First-principles data

| Compound | Space group | System | Method | Remark | Result | measured |
|---|---|---|---|---|---|---|
| ZnCdTiSnO6 | No. 146 | - | mBJ | doubtful | mean electron effective mass 1.41 electron masses | - |
| In3PAs2(100) | No. 119 | 4.3 Å film | HSE06 | - | calculated smallest direct gap 2.248 eV | bulk In3PAs2 (alloy, F-43m): band gap 0.7 eV (0 K, transmission edge and photoluminescence) |